Computed values

## CaPbHfTiO6 in I-4, no. 82
GGA-PBE results
lattice constant a: 5.619 Å
lattice constant c: 8.144 Å
density: 7.358 g/cm³
mean distance to the nearest neighbour: 2.109 Å
shortest distance from O to its first shell of neighbours: 1.984 Å
longest distance from O to its first shell of neighbours: 2.094 Å

## GeSnS3Se in P3m1, -3% biaxial strain in the (0001) plane
r2SCAN+D3(BJ) results
strain normal to the (0001) plane: 2.118 %

## Ag11CuSn4 in Amm2, no. 38, (001) plane strained biaxially by +1.6%
PET-OMat-S (machine-learned potential) results
energy relative to the unstrained cell: 2.126 meV/atom
mean in-plane stress, positive in tension: 1.149 GPa

## w-indium mononitride
GGA-PBEsol results
lattice constant a: 3.532 Å
lattice constant c: 5.707 Å
density: 6.941 g/cm³
mean distance to the nearest neighbour: 2.153 Å
shortest distance from In to its first shell of neighbours: 2.153 Å
longest distance from In to its first shell of neighbours: 2.162 Å
experimental value: a = 3.54, c = 5.7 Å, density = 6.88 g/cm³ (wurtzite, 300 K)

## Li2MnCoP2 in P-4m2, no. 115
GGA-PBE results
formation energy: -0.69 eV per atom

## Li2CaZrO4 in P-3m1, no. 164
PBE+D3(BJ) results
formation energy: -2.61 eV per atom

## Ta2NbN3 in P-6, no. 174
PET-OMAD-S (machine-learned potential) results
volume: 11.3 Å³ per atom

## MgGa2S2Se2 in C2, no. 5, (001) plane strained biaxially by +2.25%
GGA-PBEsol results
computed smallest direct gap: 2.104 eV

## α-quartz silicon(IV) oxide in P3221, no. 154, (0001) plane strained biaxially by -1%
HSE06 hybrid DFT results
computed smallest direct gap: 8.036 eV
experimental value: unstrained SiO2 (P42/mnm): optical gap = 8.75 eV (single crystal, 290 K, optical absorption threshold)

## HfZrNbGeO8 in I-4, no. 82
MACE-MPA-0 (machine-learned potential) results
lowest optical phonon at the zone centre (negative if imaginary): 121.7 cm⁻¹

## InGa3Al2N6 in P3m1, -2.25% biaxial strain in the (0001) plane
PET-OMAD-S+D3(BJ) (machine-learned potential) results
energy relative to the unstrained cell: 14.79 meV/atom
mean in-plane stress, positive in tension: -9.465 GPa

## Zr3Si3N8 in Pm, no. 6
GGA-PBE results
remark: doubtful
mean electron effective mass: 0.77 electron masses

## GaAlN2 in P3m1, no. 156
MACE-MPA-0 (machine-learned potential) results
formation energy: -0.99 eV per atom

## InVC2 in P3m1, no. 156, uniaxially strained by +2% along [0001], zero transverse strain
r2SCAN meta-GGA results
remark: doubtful
density of states within about 0.2 eV of the Fermi level: 0.322 states/eV per atom

## Al2Nb in P6/mmm, no. 191, lattice parameters set to Al2Mo values
GGA-PBEsol results
mean distance to the nearest neighbour: 2.581 Å
mean distance from the Nb site to its 14 nearest neighbours: 2.837 Å

## In2AlP3 in P3m1, no. 156, uniaxially strained by -0.8% along [0001]
GGA-PBE results
hole mass (harmonic mean over directions): 0.201 m_e
energy relative to the unstrained cell: 0.632 meV/atom
uniaxial stress, positive in tension: -0.923 GPa

## wurtzite GaN in P63mc, on the lattice of AlN
GGA-PBE results
shear modulus (Hill average): 103.9 GPa
Young's modulus (Hill average): 274.8 GPa
elastic constant C11: 409.2 GPa
elastic constant C12: 202.8 GPa
elastic constant C13: 163.3 GPa
experimental value: unstrained GaN (P63mc): shear modulus = 123 GPa (isotropic average of measured elastic constants), C12 = 145 GPa (298 K); unstrained GaN (hexagonal, P63mc): Young's modulus = 305 GPa (Voigt average of measured single-crystal stiffnesses); unstrained GaN (wurtzite, P63mc): C11 = 377 GPa (single crystal, 300 K, ultrasound resonance), C13 = 106 GPa

## beta-Ge3N4 in P63/m
PET-MAD-S 1.6+D3(BJ) (machine-learned potential) results
volume: 12.2 Å³ per atom

## lead scandium tantalum oxide in Amm2, no. 38
SevenNet-l3i5+D3(BJ) (machine-learned potential) results
remark: without LO-TO splitting
highest zone-center phonon frequency: 728 cm⁻¹
experimental value: Pb2ScTaO6 (Fm-3m): highest zone-centre phonon = 823 cm⁻¹ (single crystal, Raman scattering)

## TiIrO4 in Cmmm, no. 65
GGA-PBE results
longest distance from O to its first shell of neighbours: 1.999 Å

## palladium ditelluride in P-3m1, no. 164, (0001)-plane biaxial strain: +3.6%, cell clamped out of plane
GGA-PBEsol results
lowest optical phonon at the zone centre (negative if imaginary): 71.69 cm⁻¹

## BST 50/50 in P4mm, no. 99, (110) plane strained biaxially by +2%
GGA-PBEsol results
strain normal to the (110) plane: -1.065 %

## plumbous bromide, two-dimensional (2D) nanosheet
RPBE results
computed smallest direct gap: 3.276 eV

## NbV4Si3 in I4/mcm, no. 140
PET-OMAD-S (machine-learned potential) results
volume: 13.4 Å³ per atom